DFT-r2SCAN predicts that hexagonal BiSeY2 (space group P63/mmc) has a mean atomic volume of 28.2 Å³ per atom.
DFT-HSE06 predicts that CsBaSi2NH6F22 (space group P1) has a theoretical electronic band gap of 6.90 eV.
DFT-r2SCAN gives cubic Ge3Pt3Y2 (space group Im-3m) a crystallographic density D_x of 10.29 g/cc, a cohesion energy of 5.58 eV per atom and a total density of states (TDOS) at E_F of 0.176 per eV per atom.
r²SCAN+U+rVV10 predicts that SnV2O5 (space group P21/c) has a magnetization M of 0.00 μ_B/atom.
r²SCAN+rVV10 gives rhombohedral BrCr2CuS3 (space group R-3m) a bulk modulus K of 84 GPa.
DFT-PBEsol gives Ta2VC2 (space group R-3m) (compare: mixture) a V_PBEsol of 11.68 Å³ per atom and a PBEsol formation energy of -0.596 eV per atom.
DFT-r2SCAN gives hexagonal La3PbRu (space group P63/mmc) a magnetization M of 0.00 μ_B/atom.
r²SCAN+rVV10 predicts that YBiIn2O6 (space group Pbcm) has a crystallographic density D_x of 7.47 g/cc, a formation energy with respect to competing phases of 17 meV atom⁻¹ and a cohesion energy of 5.19 eV per atom.
r²SCAN+U gives monoclinic Mg3O5V2 (space group P21/m) a mean atomic volume of 9.6 Å³ per atom.
DFT-r2SCAN predicts that orthorhombic FePZr (space group Pnma) has a formation energy from the elements of -1.01 eV per atom.
DFT-r2SCAN gives triclinic Al2Mg2O5 (space group P-1) a crystallographic density D_x of 3.64 g/cc, a formation energy with respect to competing phases of 50 meV atom⁻¹ and a cohesion energy of 5.90 eV per atom.
r²SCAN+rVV10 gives orthorhombic AlOPZn (space group Pca21) a formation energy from the elements of -1.43 eV per atom.
DFT-r2SCAN gives trigonal Ba2BrLiO6 (space group P-3m1) a mean atomic volume of 13.7 Å³ per atom.
DFT-HSE06 predicts that BiFeO4 (space group I41md) has a mean atomic volume of 12.0 Å³ per atom.
DFT-HSE06 gives orthorhombic Ba2Mn2O5 (space group Ama2) a theoretical E_g (direct) of 3.13 eV.
DFT-r2SCAN gives Os2SnB (space group Pmmn) a magnetization M of 0.00 μ_B/atom.
DFT-r2SCAN predicts that monoclinic FeTc3Th2 (space group C2/m) has a crystallographic density D_x of 11.85 g/cc, a formation energy with respect to competing phases of 38 meV atom⁻¹, a cohesion energy of 5.97 eV per atom and a total density of states (TDOS) at E_F of 0.75 per eV per atom.
DFT-r2SCAN predicts that rhombohedral AlCoMgMnO6 (space group R-3) has a rigidity modulus of 137 GPa and an E of 343 GPa.
DFT-r2SCAN predicts that trigonal Mo2N4Zn3 (space group P3m1) has a mean atomic volume of 11.4 Å³ per atom.
r²SCAN+rVV10 gives the (10-11) face of rhombohedral AgCu3S8 (space group R-3) a γ_surf of 0.46 J m-2.
DFT-r2SCAN predicts that tetragonal Mn4N3 (space group I4/mmm) has a magnetization M of 0.11 μ_B/atom.
r²SCAN+rVV10 gives rhombohedral Ge5Te3 (space group R3m) a mean atomic volume of 25.7 Å³ per atom.
r²SCAN+rVV10 gives monoclinic Al2BeN4Sn2 (space group P21/m) a mean atomic volume of 12.9 Å³ per atom.
In experiments on Al2Se3 (Cc), the formation enthalpy is -566.8 kJ/mol, or -1.175 eV/atom (powder, 298 K, tabulated standard enthalpy of formation). r²SCAN+rVV10 predicts that trigonal Al2Se3 (space group P3m1) has a formation energy from the elements of -0.97 eV per atom.
r²SCAN+U predicts that monoclinic EuO4PrTi (space group Cc) has a formation energy from the elements of -3.38 eV per atom.
DFT-r2SCAN predicts that the (102) face of tetragonal CoFe2Ni2Pt (space group P4/mmm) has a γ_surf of 2.16 J m-2.
r²SCAN+U gives triclinic Fe2IrMnO6 (space group P-1) a crystallographic density D_x of 7.07 g/cc and a formation energy with respect to competing phases of 65 meV atom⁻¹.
r²SCAN+rVV10 gives tetragonal CmOI (space group P4/nmm) a mean atomic volume of 24.6 Å³ per atom.
DFT-r2SCAN predicts that orthorhombic MoO4P (space group Pnma) has a formation energy from the elements of -2.14 eV per atom.
r²SCAN+rVV10 gives Mg2VSe4F (space group Pm) (remark: the magnetic order is undecided) a magnetization M of 0.22 μ_B/atom.
r²SCAN+rVV10 predicts that triclinic Br6GeHgMo (space group P-1) has a mean atomic volume of 30.7 Å³ per atom.
DFT-r2SCAN predicts that trigonal S2TiV (space group P-3m1) has a magnitude of the spin-spiral wave vector q of 695 ° per nm, a spin-spiral period length 2π/q of 5 angstrom and an angular deviation δθ from collinearity for the nearest twisted spin pair in the magnetic spiral of 60 degrees.